Calculated properties

In experiments on WIr (Pmma), the volume is 14.78 Å³/atom (diffraction). According to r2SCAN, B19 WIr has a volume of 14.9 Å³ per atom.
When InN (P63mc) is measured, the volume is 15.39 Å³/atom (diffraction). At the HSE06 level, cubic InN shows a volume of 15.5 Å³ per atom.
At the r2SCAN+rVV10 level, orthorhombic Nb₃Mo₃TlIn₂B₆ (Pmmn) (no spin) shows a volume of 14.0 Å³ per atom.
According to r2SCAN+U, monoclinic K₂CuV₂O₆(O₂) (Pc) has a volume of 16.1 Å³ per atom.
According to r2SCAN+U, cubic Ac₂Ti₂O₇ (Fd3̄m) has a volume of 13.7 Å³ per atom.
In experiments on Au (Fm-3m), the volume is 16.88 Å³/atom (293 K, diffraction). According to r2SCAN+D4, orthorhombic Au (Cmcm) has a volume of 17.6 Å³ per atom.
According to r2SCAN+D4, SbTe3 (Cmcm) has a volume of 31.4 Å³ per atom.
According to r2SCAN, tetragonal V₂W₃Hg (P4/nmm) has a volume of 16.0 Å³ per atom.